compound	symmetry	system	functional	remark	result	experimental value
SrTaF₇ (strontium tantalum fluoride)	No. 11	-	HSE12s	-	calculated electronic band gap 8.51 eV	-
MoPt₂SeS₄Te	No. 1	-	DFT-r2SCAN	doubtful: it includes the strain energy of another functional's geometry	formation energy from the elements -0.39 eV/atom	-
intermetallic Sc₄FeAl₃	No. 123	-	DFT-PBEsol	-	density of electronic states g(E) within roughly 0.4 eV on either side of the Fermi level 0.478 states/eV per atom	-
Hf₄ZnGaN₂ (hafnium zinc gallium nitride)	No. 187	neutral missing gallium atom, 32-atom supercell, elemental reference states	DFT-HSE06	doubtful: it includes the strain energy of another functional's geometry	E_form 3.31 eV	-
MgHf₂C (magnesium hafnium carbide)	No. 166	substitutional nitrogen on the carbon site, substituted fraction x = 1/13	DFT-PBEsol	-	energy of substitution -1.71 eV	-
NbWTe₄ (niobium tungsten telluride)	No. 8	sheet, 2 ML	vdW-DF2	doubtful	WF 5.08 eV	-
Sn₂GeSi(110) surface	No. 122	film thickness: 6.4 Å, termination: H	DFT-HSE06	-	ionization potential 4.97 eV	-
Pd₂Ni₃GeSi₃	No. 38	neutral silicon-on-palladium antisite defect, calculated in a cell of 36 atoms	DFT-HSE06	-	density of electronic states g(E) within roughly 0.4 eV on either side of the Fermi level 0.278 states/eV per atom	-
L12 TiCo3	Pm-3m	Ta substituting for Ti, 1 in 8	DFT-r2SCAN	doubtful	density of electronic states g(E) within roughly 0.4 eV on either side of the Fermi level 0.755 states/eV per atom; spin polarisation of the electronic states near the Fermi level -87.35 %; net spin magnetisation per cell 22.11 Bohr magnetons; largest atomic spin magnetic moment 1.340 Bohr magnetons	-
intermetallic Fe₃PtNi₄	No. 65	-	DFT-PBEsol	-	Poisson's ratio ν_H in the Hill approximation 0.310; longitudinal acoustic velocity (polycrystalline average) 5.699 km s⁻¹; transverse acoustic velocity v_T in polycrystalline form 2.987 km s⁻¹; elastic Debye temperature θ_D 441.9 K	-
Na₄GaI₅ (sodium gallium iodide)	No. 12	-	DFT-r2SCAN	-	calculated electronic band gap 3.47 eV	-
TiW	Pmmn	neutral W vacancy (next to 8 Ti and 6 W), 32-atom cell, Ti-rich	DFT-PBEsol	-	E_form 4.59 eV	-
Al₂PAs	-	(110) film, ≈8 Å thick, As → Sb substitution at the outermost As sites	HISS+SOC	-	ionization potential 6.06 eV	-
YFeF₆ (yttrium iron fluoride)	No. 225	-	PET-OMat-S (machine-learned potential)	-	B_0 85 GPa	-
Co₃GaGe₂ (cobalt gallium germanide)	No. 191	neutral oxygen interstitial defect, calculated in a cell of 36 atoms	DFT-PBEsol	doubtful	spin polarisation of the electronic states near the Fermi level -12.40 %; net spin magnetisation per cell 1.544 Bohr magnetons	-
CsFe₂Se₃ (cesium iron selenide)	No. 63	(110) surface plane, film 14.8 angstroms in thickness	DFT-HSE06	doubtful: it includes the strain energy of another functional's geometry	surface energy per unit area 0.02 J/m^2	-
intermetallic Rh₂₁Ni₂Pt	No. 71	-	PET-OMat-S (machine-learned potential)	-	transverse acoustic velocity v_T in polycrystalline form 3.277 km s⁻¹; elastic Debye temperature θ_D 451.5 K	-
alpha-vanadium(V) oxide	-	-	PBEsol+DMFT	-	maximum dynamically screened moment of a d shell in the paramagnetic state 0.035 Bohr magnetons; max. d-shell μ_inst 1.462 Bohr magnetons	-
Ba₅Bi₂P (barium bismuth phosphide)	No. 2	neutral missing barium atom (13-fold site), calculated in a cell of 32 atoms	MS-PBEl	-	density of electronic states g(E) within roughly 0.4 eV on either side of the Fermi level 0.373 states/eV per atom	-
Ga₂PSb	No. 122	-	PET-OMat-S (machine-learned potential)	-	formation energy from the elements -0.25 eV/atom	-
LaCoAl	P21/c	(010) surface, 8.8 Å film	r2SCAN+rVV10	-	surface energy per unit area 1.27 J/m^2	-
alpha-Si3N4	P31c	-	vdW-DF	doubtful: it includes the strain energy of another functional's geometry	formation energy from the elements -1.13 eV/atom	formation enthalpy -828.7 kJ/mol (powder, 298.15 K, fluorine combustion calorimetry)
intermetallic Au₄Al(010) surface	No. 65	film 14.6 angstroms in thickness	DFT-r2SCAN	-	surface energy per unit area 1.04 J/m^2	-
intermetallic Ba₅Al₅Sn	No. 187	substitutional cadmium on the tin site, substituted fraction x = 1/4	r2SCAN+SOC	-	density of electronic states g(E) within roughly 0.4 eV on either side of the Fermi level 0.459 states/eV per atom	-
RbInP (rubidium indium phosphide)	No. 12	-	DFT-r2SCAN	-	length of lattice vector a 11.38 Å; length of lattice vector b 4.199 Å; c-axis lattice parameter 8.488 Å	-
Si₃C	No. 164	substitutional arsenic on the silicon site (next to 1 C), with 4.17% arsenic	OFR2	-	density of electronic states g(E) within roughly 0.4 eV on either side of the Fermi level 0.193 states/eV per atom	-
Ta₂W₂Mo₃P₇ (tantalum tungsten molybdenum phosphide)	No. 156	substitutional iron on the tungsten site (site 1 of 2), substituted fraction x = 1/8	DFT-PBEsol	-	length of lattice vector a 3.227 Å; c-axis lattice parameter 22.48 Å; mean dopant-site bond length (CN = 6) 2.382 Å; relative change in mean atomic volume -0.377 %	-
Li₂CaGe (lithium calcium germanide)	No. 225	(110) surface plane, film 13.9 angstroms in thickness	DFT-r2SCAN	-	density of electronic states g(E) within roughly 0.2 eV on either side of the Fermi level 0.073 states/eV per atom	-
SnGe₄Se₃Te₂	No. 8	neutral tin-on-tellurium antisite defect (3-fold site), 30-atom supercell, elemental reference states	DFT-HSE06	doubtful: it includes the strain energy of another functional's geometry	E_form 1.37 eV	-
intermetallic Nb₂CrFe₃	No. 194	-	DFT-r2SCAN	doubtful	lowest Γ-point phonon frequency excluding acoustic modes (imaginary reported as negative) 113.3 cm-1	-
W2Fe3Si	P63/mmc	(10-10) surface, 8.1 Å film	DFT-HSE06	doubtful: it includes the strain energy of another functional's geometry	surface energy per unit area 3.17 J/m^2	-
Co₂FeGe (cobalt iron germanide)	No. 221	-	DFT-PBEsol	-	formation energy from the elements -0.12 eV/atom	Co2FeGe (Fm-3m): formation enthalpy -46.39 kJ/mol (powder, 298 K, high-temperature direct synthesis calorimetry)